Within r2SCAN meta-GGA, the (0001) surface of MnNb3O6 (P6322) is found to have a surface energy γ of 0.89 J/m^2.
CoPO2Cl3 (P21/c) was studied in r²SCAN+U+rVV10, where its magnetic moment per atom equals 0.00 μB/atom.
Within r2SCAN meta-GGA, Al8Sr2C7 (R-3m) is found to have a D_calc of 3.57 g/cm3, a formation energy ΔE_cp relative to the most competing phases of 22 meV atom⁻¹ and a crystal binding energy relative to isolated atoms of 5.24 eV per atom.
Within r2SCAN meta-GGA, CaGeO3 (I41/a) is found to have a calculated band gap E_g of 3.43 eV.
W3Sc2N6 (Cm) was studied in r2SCAN meta-GGA, where its magnetic moment per atom equals 0.00 μB/atom.
Measurements on AuY2 (Pnma) find a volume of 26.05 Å³/atom (293 K, diffraction). Within r2SCAN meta-GGA, AuY2 (Pnma) is found to have an average volume per atom of 26.4 Å^3/atom.
WLa2O6 (P212121) was studied in HSE06 hybrid DFT, where its calculated minimum direct band gap equals 4.93 eV, its D_calc equals 6.96 g/cm3 and its formation energy ΔE_cp relative to the most competing phases equals -51 meV atom⁻¹.
Within r2SCAN meta-GGA, EuLiN (P42/mmc) is found to have an average volume per atom of 16.4 Å^3/atom.
Within r2SCAN meta-GGA, Ni2LaSi2 (I4/mmm) is found to have an E_f of -0.78 eV per atom.
MoScO2 (C2/c) was studied in r²SCAN+U, where its E_f equals -2.59 eV per atom.
Within SCAN, AgSbO3 (Pmma) is found to have a magnetic moment per atom of 0.00 μB/atom.
The (101) surface of AlZn3CuPt9Ni2 (Pmmm) was studied in r2SCAN meta-GGA, where its surface energy γ equals 1.61 J/m^2.
Within r²SCANh, Zr2KN3 (I4/mmm) is found to have a calculated band gap E_g of 2.20 eV.
Within r2SCAN meta-GGA, Sr16PoTe15O64 (P2) is found to have a D_calc of 5.09 g/cm3, a formation energy ΔE_cp relative to the most competing phases of 7 meV atom⁻¹ and a crystal binding energy relative to isolated atoms of 4.51 eV per atom.
Within r2SCAN meta-GGA, the (21-31) surface of Ni5Th (P6/mmm) is found to have a work function Φ of 4.01 eV.
Rh2Ca2Li (Immm) was studied in r2SCAN meta-GGA, where its average volume per atom equals 20.6 Å^3/atom.
A neutral oxygen monovacancy in Ru2RbO6 (P-31m) (under oxygen-rich conditions) was studied in r2SCAN meta-GGA, where its formation enthalpy equals 1.34 eV.
Within r2SCAN meta-GGA, SnGaCo4Mg3Ge3 (P4/nmm) is found to have a largest atomic magnetic moment of 0.87 μ_B, a magnetization of 0.00 T, an absolute spin polarisation at the Fermi level of 0.00 % and a FM stabilisation energy against the most favourable competing order of -21 meV per magnetic atom.
Within r2SCAN meta-GGA, the (010) surface of AlGaHf2 (P21/c) is found to have a work function Φ of 4.64 eV.
Hf4Mg2LiB12H (R3m) was studied in r2SCAN meta-GGA, where its magnetic moment per atom equals 0.00 μB/atom.
Within r²SCAN+rVV10, the (101) surface of Pb4InLaNa2 (I4/mmm) is found to have a work function Φ of 3.75 eV.
Nb2GeC MAX phase (P63/mmc) was studied in r2SCAN meta-GGA, where its magnetic moment per atom equals 0.00 μB/atom.
Bi23MoAs8Te24 (Cm) was studied in r²SCAN+rVV10, where its E_f equals -0.11 eV per atom.
As measured, WSi2 (I4/mmm) has a work function of 4.62 eV. Within r2SCAN meta-GGA, the (15-1) surface of WSi2 (C2/m) is found to have a work function Φ of 5.02 eV.
Zr2LiGe2PS (P4/nmm) was studied in r2SCAN meta-GGA, where its K_0 equals 109 GPa.
Within r²SCAN+rVV10, Cr3Al7Te14 (P-3) is found to have an average volume per atom of 30.2 Å^3/atom.
TaCu2CsS4 (Ama2) was studied in r²SCAN+rVV10, where its calculated band gap E_g equals 2.31 eV.
Ga7Ru8V7 (Cmmm) was studied in DFT-LDA, where its magnetic moment per atom equals 0.00 μB/atom.
cubic Ho2Ge2O7 (ion: Cu, by: interstitial, directions: 1) was studied in a search for hops corrected in HSE06 (with a learned potential, which alone relaxed some or all structures), where its HSE06 migration barrier of interstitial Cu along the lowest-energy path equals 2.09 eV.
GaMgGeN3 (Cm) was studied in HSE06 hybrid DFT, where its calculated band gap E_g equals 3.23 eV.
BeRb2SiTe2Se2 (C2/c) was studied in r²SCAN+rVV10, where its E_f equals -0.91 eV per atom.
Within HSE06 hybrid DFT, CdMg2S3 (Fdd2) is found to have an E_f of -1.30 eV per atom.